Calculated properties

According to revPBE, the (100) surface of Mg2SnSiN4 in I-4 (11.8 Å film) has an IP of 4.85 eV. According to vdW-DF-cx, a sheet of α-molybdenum(IV) telluride (1 layer) has an IP of 4.88 eV. In the lab, MoTe2 (P63/mmc) shows an ionisation energy of 4.9 eV ((0001) face, photoemission). At the DFT-r2SCAN level, the lanthanum yttriate (001) surface in C2/m, no. 12 (22.9 Å film) shows an IP of 5.23 eV. According to revPBE+D3(BJ), a sheet of InGaSe₂ in R3m, no. 160 (3 layers) (remark: doubtful) has an IP of 4.96 eV. According to RPBE, the Sn₂CGe (11-20) surface in R3m, no. 160 (4.0 Å film) has an IP of 4.41 eV. At the DFT-r2SCAN level, a sheet of MoSSe shows an IP of 5.82 eV. At the PBE+D4 level, a sheet of silicon(IV) sulfide shows an IP of 5.56 eV. According to AM05, the Zn₅SSe₂Te₂ (11-20) surface in R3m, no. 160 (8.1 Å film) has an IP of 5.37 eV. According to DFT-PBE, the Ga₃PAs₂ (010) surface in Imm2, no. 44 (6.0 Å film) has an IP of 5.18 eV. According to HSE06@PBE, the orthorhombic tritantalum pentanitride (001) surface (5.1 Å film) has an IP of 5.79 eV. Measurements on Ta3N5 (orthorhombic, Cmcm) find an ionisation energy of 6.2 eV (nanostructure, UPS). At the DFT-r2SCAN level, the Al₂GaAs₃ (010) surface in Imm2, no. 44 (12.2 Å film) shows an IP of 5.42 eV. According to DFT-PBE, the CuPt-ordered InGaP₂ (11-20) surface in R3m, no. 160 (8.1 Å film) has an IP of 5.31 eV.